Computed values

GW (G₀W₀@LDA) predicts that cubic SrZrO3 (Pm-3m) has a computed smallest direct gap of 5.527 eV. PBE0@PBE gives CsAuAgCl₃ (Ama2, No. 40) a computed smallest direct gap of 4.227 eV. HSE06@PBE predicts that cubic SrHfO3 (Pm-3m) has a computed smallest direct gap of 5.874 eV. As measured, SrHfO3 (Pnma) has a band gap of 6.1 eV (film, spectroscopic ellipsometry). HSE06@PBE predicts that GaAlN₂ (P3m1, No. 156) (+3% isotropic strain within the (0001) plane) has a computed smallest direct gap of 3.407 eV. HSE06@PBE predicts that Mg₃ZnS₄ (C2/m, No. 12) (+1.2% isotropic strain within the (010) plane) has a computed smallest direct gap of 2.952 eV. GFN1-xTB (tight binding) predicts that WSSe (P-3m1) (+1.5% uniaxial strain along [11-20]) has a computed smallest direct gap of 1.962 eV. In the lab, WSSe (alloy, P63/mmc) shows an optical gap of 1.77 eV (1 layer, micro-photoluminescence peak). DFT (PBEsol) predicts that RbNbWO6 (Imma) has a computed smallest direct gap of 3.029 eV. HSE06@PBE predicts that GeBiSb₃Te₇ (P3m1, No. 156) (+1% isotropic strain within the (0001) plane) (remark: doubtful: the step to a band edge, which was taken from another method's bands, may not hold here) has a computed smallest direct gap of 0.302 eV.